Simulation summary

We ran PET-OMAD-S (machine-learned potential) on BaSrHf2O6 (P4/mmm) (biaxial ε_∥ = -0.8%, (110) plane) and found that its volume is 13.9 A^3/atom. When AlNbCo6 (P4/mmm) is calculated with PET-OMat-S (machine-learned potential), the volume is 11.7 A^3/atom. When Zr4Mo2BN (P-3m1) is calculated with GGA-PBE, the volume is 16.5 A^3/atom. We ran GGA-PBEsol on TaVSe5 (I4mm) and found that its volume is 36.1 A^3/atom. When ScGaMgO4 (R3m) is calculated with MACE-MPA-0 (machine-learned potential), the volume is 11.6 A^3/atom. When MoCo2B4 (Immm) (-1% uniaxial strain along [001]) is calculated with GGA-PBE, the volume is 8.2 A^3/atom. Experiment gives unstrained MoCo2B4 (Immm) a volume of 8.34 Å³/atom (diffraction). We ran r²SCAN+rVV10 on PdZr3Ni2Si3 (P3m1) and found that its volume is 17.3 A^3/atom. We ran GGA-PBEsol on TiNiSi2 (Pmn21) and found that its volume is 12.7 A^3/atom. We ran GGA-PBEsol on BiAlSe3 (R-3c) and found that its volume is 23.1 A^3/atom. When CsO3Cl (R3m) (biaxial ε_∥ = -0.75%, (11-20) plane) is calculated with GGA-PBE, the volume is 21.3 A^3/atom. When unstrained CsO3Cl (R3m) is measured, the volume is 19.67 Å³/atom (298 K, diffraction). We ran GGA-PBEsol on GeBiSbTe4 (C2/m) (biaxial ε_∥ = -0.8%, (001) plane) and found that its volume is 29.4 A^3/atom. When TiMo (R-3m) (at p = 1.5 GPa) is calculated with GGA-PBEsol, the volume is 15.6 A^3/atom. When SrTiO3 (R3m) is calculated with AM05, the volume is 11.9 A^3/atom. In experiments on SrTiO3 (Pm-3m), the volume is 11.85 Å³/atom (diffraction). When InGa2AlSb4 (Pmm2) (-0.5% uniaxial strain along [100]) is calculated with GGA-PBEsol, the volume is 30.1 A^3/atom. We ran r²SCAN+rVV10 on GeBi3SbTe7 (P3m1) (biaxial ε_∥ = +1.2%, (0001) plane) and found that its volume is 33.5 A^3/atom. We ran r²SCAN+D4 on monoclinic KO3Cl (P21/m) and found that its volume is 16.6 A^3/atom. In experiments on it, the volume is 17.05 Å³/atom (diffraction).